First-principles data

PET-OMAD-S (machine-learned potential) run on Pb3Sn2S4Se (R3m), +0.8% biaxial strain in the (0001) plane finished: volume per atom = 25.5 Å³/atom
rVV10 run on HfW2O8 (C2/m) (remark: doubtful) finished: volume per atom = 16.0 Å³/atom
GGA-PBEsol run on monoclinic TiCu2Al (P2/m, #10) finished: volume per atom = 13.7 Å³/atom; vs experiment: TiCu2Al (Fm-3m): volume 13.66 Å³/atom (diffraction)
r2SCAN+rVV10 run on hexagonal LaInO3 (P63/mmc, #194) finished: volume per atom = 15.6 Å³/atom; vs experiment: LaInO3 (Pnma): volume 13.97 Å³/atom (295 K, diffraction)
LDA run on Ti3AuN (Pm-3m) finished: volume per atom = 13.4 Å³/atom
GGA-PBEsol run on tetragonal Pt4Sb (I4/m, #87) finished: volume per atom = 16.2 Å³/atom
GGA-PBEsol run on monoclinic Ca2HfZrSb2P2 (P2/m, #10) finished: volume per atom = 23.8 Å³/atom
LDA run on trigonal BaSi2 (P-3m1), at 1 GPa finished: volume per atom = 23.5 Å³/atom; vs experiment: BaSi2 (P-3m1) at ambient pressure: volume 25.20 Å³/atom (diffraction)